DFT results

compound; space group; system; experimental value; method; remark; result
PbSiN2; I-42d, #122; lattice fixed to that of CaSiN2; -; B3PW91; -; calculated Eg^dir 2.004 eV
Ga2MoWO8F2; P-4m2, #115; +1.6% strain applied along the [100] axis; -; HSE06; -; "calculated Eg^dir 4.885 eV; strain energy 1.868 meV per atom; uniaxial stress σ (positive in tension) 2.864 GPa"
Zr2SnS2Se4; P3m1, #156; lattice fixed to that of Zr2TiS2Se4; -; GW (G₀W₀@HSE06); -; calculated Eg^dir 1.860 eV
NaAg2InCl6; R3, #146; -; -; evGW0@r2SCAN; -; calculated Eg^dir 4.349 eV
TlSbF4; C2; -; -; HSE06; -; calculated Eg^dir 5.468 eV
Be4Se3O; P-43m, #215; lattice fixed to that of Be4S3O; -; LDA; -; calculated Eg^dir 1.864 eV
BaMgC2O6; R-3, #148; -; -; HISS; -; calculated Eg^dir 7.246 eV
Ga2Sc2AlN5; R3m, #160; at 3 GPa; -; GW (G₀W₀@HSE06); -; calculated Eg^dir 2.788 eV
Hf2TiS2Se4; P3m1; -; -; r2SCAN+D3(BJ); doubtful: the gap is so narrow that the bands may be crossed or inverted; calculated Eg^dir 0.343 eV
ordered Ca0.75Sr0.25O; Cmmm, #65; -; -; WC; -; calculated Eg^dir 3.395 eV
YTlSSe; P-6m2, #187; -; -; HSE06; -; "calculated Eg^dir 3.058 eV; hole effective mass (harmonic mean over directions) 0.310 m_e; Voigt–Reuss–Hill shear modulus 24.10 GPa; aggregate Young's modulus Y (VRH) 61.17 GPa; C11 79.38 GPa; C12 27.10 GPa"
Ca3Se2Te; P-3m1, #164; -; -; DD-PBE0; -; calculated Eg^dir 3.353 eV
Mg2VN3; C2/c, #15; -; -; optB86b-vdW; -; calculated Eg^dir 0.841 eV
B3 magnesium telluride; -; -; band gap 3.5 eV (quoted in the Experimental column of Table 1); HSE06; -; calculated Eg^dir 3.254 eV
3R-silver aluminium oxide; -; under biaxial strain of -1% in the (0001) plane; -; DD-RSH-CAM; -; calculated Eg^dir 5.049 eV
InBr2Cl; P1, #1; -; -; r2SCAN+rVV10; -; calculated Eg^dir 3.401 eV